Computed values

Task: estimate the GLLB-SC result for a two-dimensional crystal of Sb₃Ga₃Se₆TeS₂.
Answer: mean electron mass 0.35 m_e

Q: What does GGA-PBE give for NaY2ScS4 [C2/m]?
A: The density of states within about 0.2 eV of the Fermi level is 0.354 states/eV per atom.

Task: estimate the GGA-PBEsol result for a neutral germanium-on-carbon antisite (Ge_{C}) in Si₄Ge₃C [P4̄3m] (supercell size: 64 atoms).
Answer: density of states within about 0.4 eV of the Fermi level 0.097 states/eV per atom

Task: estimate the revPBE result for the neutral zirconium vacancy (V_{Zr}) in ZrSrN₂ [R3̄m] (relative to the pure elements, supercell of 28 atoms) (remark: doubtful: it includes the strain energy of another functional's geometry).
Answer: defect formation energy 10.53 eV

Task: estimate the r²SCAN result for scandium replacing indium (Sc_{In}) (site 3 of 3) in Al₂GaIn₃N₆ [P3m1] (site fraction 1/9).
Answer: lattice constant a 3.327 Å, lattice constant c 16.36 Å, mean distance from the doped site to its 4 nearest neighbours 2.071 Å and change in volume per atom -0.555 %

Task: estimate the RPBE result for indium replacing hafnium (In_{Hf}) in ZrHfBa₂O₆ [P4/mmm] (site fraction 1/4) (remark: doubtful).
Answer: net spin moment of the cell 0.019 μB and largest spin moment on one atom 0.001 μB

Task: estimate the DFT-LDA result for Sn substituting for Al in AlSb [P3m1] (1 in 18) (remark: doubtful: it includes the strain energy of another functional's geometry).
Answer: substitution energy 1.15 eV

Q: What does GGA-PBEsol give for the (100) TiZrO₄ surface [Pmma] (t_film = 7.8 Å)?
A: The ionization energy is 6.71 eV.

Task: estimate the optB88-vdW result for β-Nb₂N [P3̄1m].
Answer: energy of formation -1.17 eV/atom
Measurements on it find a formation enthalpy of -255.6 kJ/mol (298.15 K, combustion bomb calorimetry).

Task: estimate the DFT-LDA result for a two-dimensional crystal of SnPbO₂ [P4mm] (3 layers thick) (remark: doubtful).
Answer: ionization energy 2.53 eV

Q: What does GGA-PBE give for the (112̄0) alpha-CaGe₂ surface (t_film = 8.0 Å)?
A: The ionization energy is 4.13 eV.

Task: estimate the revPBE+D3(BJ) result for a two-dimensional crystal of InS [R3m] (4 layers thick).
Answer: calculated band gap 1.09 eV
In the lab, bulk InS (orthorhombic, Pnnm) shows a band gap of 1.9 eV.

Q: What does GGA-PBE give for arsenic replacing germanium (As_{Ge}) in GeSi₃ [P3m1] (5.56% As doping)?
A: The lattice constant a is 3.899 Å, the lattice constant c is 6.426 Å, the mean distance from the doped site to its 4 nearest neighbours is 2.449 Å and the change in volume per atom is -0.020 %.

Task: estimate the LDA (VWN) result for the (001) Ni₂CoFe₂Mn surface [P2/m] (t_film = 6.1 Å).
Answer: density of states within about 0.2 eV of the Fermi level 0.896 states/eV per atom and largest spin moment on one atom 3.029 μB

Q: What does AM05 give for the (010) brookite TiO₂ surface [Pbca] (t_film = 13.8 Å)?
A: The ionization energy is 7.69 eV.
When TiO2 (anatase, I41/amd) is measured, the ionisation energy is 7.3 eV (valence band maximum relative to vacuum).

Q: What does GGA-PBEsol give for the (010) Al₄TaTi surface [Amm2] (t_film = 3.9 Å)?
A: The density of states within about 0.2 eV of the Fermi level is 0.709 states/eV per atom.